First-principles data

orthorhombic FrHO (Cmc2$_1$)
functional: HSE06
calculated bandgap: 4.32 eV

orthorhombic Ir$_5$Pt (Cmmm), (010) face, film thickness 17.3 Å
functional: HSE06
calculated bandgap: 0.00 eV

monoclinic Mn$_3$NaO$_6$ (C2/m), (010) face, film thickness 12.6 Å
functional: HSE06
calculated bandgap: 1.22 eV

rhombohedral C$_2$Ta$_2$V (R$\bar{3}$m), (11$\bar{2}$0) face, film thickness 9.2 Å
functional: HSE06
calculated bandgap: 0.00 eV

orthorhombic GePb$_5$SiSn (P222)
functional: WC
calculated bandgap: 0.00 eV

tetragonal Mg$_4$NiRh (I422), (100) face, film thickness 12.4 Å
functional: HSE06
calculated bandgap: 0.00 eV

tetragonal SeV$_2$ (P4/nmm), two-dimensional crystal, 2 ML
functional: HSE06+D3(BJ)
calculated bandgap: 0.00 eV

tetragonal Cu$_4$Y (I4/mmm)
functional: HISS
calculated bandgap: 0.00 eV

rhombohedral Al$_2$In$_3$P$_4$Sb (R3m), (11$\bar{2}$0) face, film thickness 6.2 Å
functional: HSE06
calculated bandgap: 0.96 eV

Au$_2$Sc$_2$Zn$_3$, (100)-oriented film, ca. 9 Å thick, in the ordered crystal's own setting, outermost Au sites occupied by Ag
functional: HSE06
calculated bandgap: 0.00 eV

tetragonal AuZr (P4/mmm), (110) face, film thickness 10.7 Å
functional: PBEsol
calculated bandgap: 0.00 eV

orthorhombic Pb$_2$S$_3$Sn (Pmmn), (100) face, film thickness 12.4 Å
functional: HSE06
calculated bandgap: 1.27 eV

monoclinic BiLaO$_2$Te (P2$_1$/m)
functional: HSE06
calculated bandgap: 2.10 eV

DyOF (R-3m)
functional: OFR2
calculated bandgap: 0.00 eV

tetragonal BeNaP (P4/nmm), (100) face, film thickness 13.1 Å
functional: r2SCAN
calculated bandgap: 1.76 eV

tetragonal PdSn$_2$SrZn (P4/nmm)
functional: r2SCAN
calculated bandgap: 0.00 eV

tetragonal AgCl$_2$Cs (P4/nmm), (100) face, film thickness 7.4 Å
functional: LDA
calculated bandgap: 2.69 eV
expt.: bulk AgCl2Cs (Cmcm): band gap 4.17 eV (powder, UV-vis absorption)

orthorhombic O$_5$RuW (Amm2), (110) face, film thickness 4.0 Å
functional: TM
remark: doubtful: the gap is so narrow that the bands may be crossed or inverted
calculated bandgap: 0.05 eV

monoclinic IrSiTe (P2$_1$/c), (001) face, film thickness 5.8 Å
functional: LAK
calculated bandgap: 0.00 eV

monoclinic Al$_2$Te$_3$ (Cc), (010) face, film thickness 6.3 Å
functional: HSE06
calculated bandgap: 1.73 eV
expt.: bulk Al2Te3 (phase not stated): band gap 2.5 eV

monoclinic Co$_7$Ga$_3$ (C2/m), (010) face, film thickness 6.0 Å
functional: r2SCAN
calculated bandgap: 0.00 eV

orthorhombic Cl$_2$Ti (Fmm2), two-dimensional crystal, layer number N = 1
functional: rev-vdW-DF2
calculated bandgap: 0.91 eV

orthorhombic Al$_2$NP (Pmc2$_1$)
functional: HSE06
calculated bandgap: 1.34 eV

K2NiF4-type O$_4$Sr$_2$Ti, (100) face, film thickness 5.8 Å
functional: HISS
calculated bandgap: 3.89 eV
expt.: bulk O4Sr2Ti (I4/mmm): band gap 3.5 eV (powder, UV-Vis against BaSO4)